First-principles data

crystal & symmetry & functional & volume [Å³/atom] & observed \\
\hline
NiNaKF$_6$ & F$\bar{4}$3m & MS2 & 13 & - \\
cotunnite-type CaH$_2$ & - & r2SCAN & 12 & volume = 12.23 Å³/atom (293 K, diffraction) \\
Ta$_3$ZrHf$_2$N$_6$ & P$\bar{6}$2m & PBE & 11 & - \\
CdMgGa4O8 & F-43m & PBEsol & 11 & - \\
ordered Sn$_{0.5}$Si$_{0.5}$O$_2$ & C2 & PBEsol & 18 & - \\
Mg$_4$Na$_4$Sb$_3$P & Cm & r2SCAN & 30 & - \\
tetragonal ZrO$_2$ & - & PBEsol & 11 & volume = 11.13 Å³/atom (diffraction) \\
ZnNiMn$_2$ & P4/mmm & SevenNet-0 (machine-learned potential) & 13 & - \\
SnCs$_4$GeI$_7$Cl$_5$ & P1 & PBEsol & 38 & - \\
AlIn$_2$As$_2$Sb & P3m1 & r2SCAN & 29 & - \\
BiLiO$_3$ & R$\bar{3}$c & vdW-DF & 13 & - \\
NbTaAg$_2$O$_6$ & R3 & r2SCAN & 12 & - \\
Al$_4$PBi$_2$Sb & I$\bar{4}$2m & PBEsol & 28 & - \\
Zr$_2$Si & I4/mcm & PET-MAD-S 1.6 (machine-learned potential) & 20 & volume = 19.29 Å³/atom (diffraction) \\
In2Al2P3As & Cm & MACE-MPA-0+D3(BJ) (machine-learned potential) & 23 & - \\
BiSbSeTe$_2$ & Pm & PET-MAD-S 1.6+D3(BJ) (machine-learned potential) & 32 & - \\
rhombohedral BaTiO3 & R3m & PBE & 14 & volume = 12.84 Å³/atom (diffraction) \\
BiTlS$_2$ & R$\bar{3}$m & PBE & 28 & volume = 26.59 Å³/atom (295 K, diffraction) \\
Ga2NAs & R3m & PBE & 18 & - \\
ZrPI & P3m1 & LDA & 25 & - \\
rock-salt ZnO & Fm-3m & PBEsol+D3 & 9 & ZnO (P63mc): volume = 11.90 Å³/atom (298 K, diffraction) \\
ordered Sr$_{0.5}$Ba$_{0.5}$H$_2$ & P4/mmm & PBE & 19 & - \\
BaCaF4 & R-3m & PET-MAD-S 1.6+D3(BJ) (machine-learned potential) & 16 & - \\
ordered Al$_{0.75}$Ga$_{0.25}$P & P$\bar{4}$3m & PBE & 21 & - \\
NbO2 & Fddd & LDA & 11 & NbO2 (I41/a): volume = 11.68 Å³/atom (diffraction) \\
CuGaI2Br2 & C2/m & vdW-DF-cx & 28 & - \\
NbMoS2Se2 & Pm & rev-vdW-DF2 & 20 & - \\
GeSb$_2$Se$_4$ & R3m & rev-vdW-DF2 & 26 & - \\
InNi$_2$ZrCd & Cmmm & PBEsol & 17 & - \\
VTaN$_2$ & Amm2 & r2SCAN & 10 & - \\
B4PN3 & P-43m & MACE-MPA-0+D3(BJ) (machine-learned potential) & 7 & - \\
Cd2SSe & R3m & MACE-MPA-0 (machine-learned potential) & 28 & - \\